Within PBEsol, C₃Ta₂Ti (P3̄m1) (remark: doubtful: the average over energy may be far from the value at the Fermi level itself, and can even change the other way) is found to have a DOS within ~0.2 eV of E_F of 0.323 states/eV per atom. Al4SbP3 (P-43m) (on the lattice of Al4AsP3) was studied in PBEsol, where its bulk modulus equals 98 GPa. ZrTi3NbN5 (I4mm) (+3% biaxial strain in the (001) plane) was studied in PBE, where its volume equals 10.9 Å³ per atom. Within HSE06@PBE, SeTeZn₂ (P3m1) (-3.6% [0001] uniaxial strain) is found to have a computed direct band gap of 1.471 eV. Experimentally, unstrained ZnSe0.5Te0.5 (alloy, F-43m) has a band gap of 2.3 eV. Bi₂MgO₆Ti (R3̄) was studied in MACE-MPA-0 (machine-learned potential), where its heat of formation equals -2.21 eV/atom. BST50 (P4/mmm) (-0.75% [001] uniaxial strain) was studied in PET-OMat-S (machine-learned potential), where its energy difference ΔE with respect to the unstrained lattice equals 0.551 meV per atom and its uniaxial stress (tension positive) equals -1.862 GPa. Within MACE-MPA-0 (machine-learned potential), iron palladium (P6₃/mmc) is found to have a C44 of 53.16 GPa. Within vdW-DF-cx, CsCl-type FeV is found to have a net spin moment of 0.36 μ_B/atom. Measurements on FeV (Pm-3m) find a net moment of 0.41 μB/atom (roughly).